PET-OMAD-S (machine-learned potential) gives calcium oxide (CaO) a shear modulus (VRH average) of 76.16 GPa, an isotropic Young's modulus in the Voigt–Reuss–Hill (VRH) scheme of 185.6 GPa, an elastic stiffness constant C11 of 217.8 GPa, an elastic stiffness constant C12 of 55.89 GPa, an elastic stiffness constant C44 of 73.12 GPa and a VRH Poisson's ratio of 0.218. As measured, CaO (Fm-3m) has a shear modulus of 81.12 GPa (rock salt, single crystal, 298 K, Hill average from single-crystal constants, ultrasonic pulse), a Young's modulus of 200 GPa (ceramic), a C11 of 221.89 GPa (rock salt, 298 K, sound velocities), a C12 of 62 GPa (200 K), a C44 of 80.6 GPa (lime, single crystal, 298 K) and a Poisson's ratio of 0.21 (300 K, isotropic average from elastic moduli).
DFT-LDA gives YLuAl2O6 (space group R-3) an electron band mass of 0.44 m₀.
AM05 predicts that KYLuF7 (space group Amm2, No. 38) (remark: doubtful) has an orientationally averaged effective hole mass (harmonic average) of 6.114 m₀.
DFT-LDA gives Zr2Ir2BiSb (space group P-4m2, No. 115) a frequency of the lowest Γ-point optical mode (negative values denote imaginary frequencies) of 93.80 cm⁻¹.
DFT (PBEsol) predicts that CsKAs2O4 (space group C2, No. 5) (lattice fixed to that of CsKSb2O4) has a calculated energy gap of 2.47 eV.
EAM (force field) gives Ti3AlCo4 (space group Im-3m, No. 229) a highest Γ-point phonon frequency of the simulation cell of 316.3 cm⁻¹ and a formation energy referenced to the Pm-3m phases of TiCo and AlCo of 7.769 meV per atom.
DFT (PBEsol) gives MgTiPt6 (space group P4/mmm, No. 123) (remark: without LO-TO splitting) a highest phonon wavenumber at q = 0 (without LO–TO splitting) of 296 cm⁻¹.
HSEsol gives CuSnSb (space group P3m1, No. 156) an incompressibility of 30 GPa.
HSE06 hybrid DFT gives MgPt2In (space group I4/mmm, No. 139) a ΔEf of -0.84 eV atom⁻¹.
TM predicts that Al2B3N5 (space group Imm2) (+2% biaxial strain in the (001) plane) has an E_strain of 9.110 meV per atom and a mean in-plane stress σ∥ (positive = tensile) of 9.707 GPa.
PET-OMat-S (machine-learned potential) predicts that Nb3Mo3AgAl (space group Pmm2) has a shear modulus (VRH average) of 50.14 GPa, an isotropic Young's modulus in the Voigt–Reuss–Hill (VRH) scheme of 136.8 GPa, a VRH Poisson's ratio of 0.364, a longitudinal wave velocity of the polycrystalline aggregate of 5.210 km/s, a transverse elastic wave velocity in the polycrystal of 2.408 km/s and a Debye temperature from elastic constants of 315.1 K.
r2SCAN meta-GGA predicts that SrAl4S7 (space group C2/c, No. 15) has a highest Γ-point phonon frequency of the simulation cell of 526.9 cm⁻¹.
CHGNet 0.3.0 (machine-learned potential) predicts that AgPb2Br5 (space group C2/c, No. 15) (1 GPa) (remark: doubtful: it relaxed to a cell whose proportions differ from the given one's by over 8%) has an average volume per atom of 30.0 Å³ per atom. In the lab, AgPb2Br5 (C2/c) at ambient pressure shows a volume of 29.22 Å³/atom (diffraction).
DFT-LDA gives In6PAs5 (space group C222, No. 21) a ΔEf of -0.21 eV atom⁻¹.
DFT (PBEsol) gives Ga2AlN3 (space group Cmc21) (remark: without LO-TO splitting) a highest phonon wavenumber at q = 0 (without LO–TO splitting) of 702 cm⁻¹.
MS0 gives KRhF6 (space group R-3, No. 148) (15 GPa) a net spin moment of 0.25 Bohr magnetons per atom.
r²SCANh predicts that KRb3Ag4Se4 (space group I4mm) (+3.6% shear strain between [001] and [110]) has a calculated energy gap of 1.49 eV.
MACE-MPA-0 (machine-learned potential) predicts that BaLaZnIn3 (space group P3m1, No. 156) has a shear modulus (VRH average) of 19.20 GPa, an isotropic Young's modulus in the Voigt–Reuss–Hill (VRH) scheme of 47.35 GPa, a highest Γ-point phonon frequency of the simulation cell of 152.2 cm⁻¹, a VRH Poisson's ratio of 0.233, a longitudinal wave velocity of the polycrystalline aggregate of 2.971 km/s and a transverse elastic wave velocity in the polycrystal of 1.753 km/s.
MACE-MPA-0 (machine-learned potential) gives TaPt2 (space group Cmcm, No. 63) (+1.5% [100] uniaxial strain, lateral dimensions fixed) (remark: without LO-TO splitting) a highest phonon wavenumber at q = 0 (without LO–TO splitting) of 162 cm⁻¹.
r2SCAN meta-GGA predicts that TiFe2Pb (space group Fm-3m, No. 225) has a mass per unit volume of 10.80 g/cm³, an average nearest-neighbor distance ⟨dNN⟩ of 2.636 Å, an a-axis lattice constant of 6.087 Å and a ⟨dNN⟩ (Pb site, 8-fold coordination) of 2.636 Å.
HSE06 hybrid DFT predicts that Cu2ZnSiS2Se2 (space group Fmm2) has a longest center-to-vertex distance in the Si coordination polyhedron of 2.282 Å.
r2SCAN meta-GGA predicts that P2O2Te (space group I4/mmm, No. 139) has a DOS near EF (about ±0.2 eV) of 0.244 states/eV per atom.
PET-OMAD-S (machine-learned potential) gives Y4CS3 (space group I4/mmm, No. 139) (remark: without LO-TO splitting) a highest phonon wavenumber at q = 0 (without LO–TO splitting) of 460 cm⁻¹.
PET-OMAD-S (machine-learned potential) gives MgLa2Hg3 (space group P4/mmm, No. 123) an incompressibility of 52 GPa.